First-principles data

Formula & Case & Method & Cell volume per atom [A^3/atom] & measured \\
\hline
ST12 germanium & +3% equibiaxial strain in (001) & PBEsol & 21 & unstrained Ge (P43212): volume 20.45 Å³/atom (diffraction) \\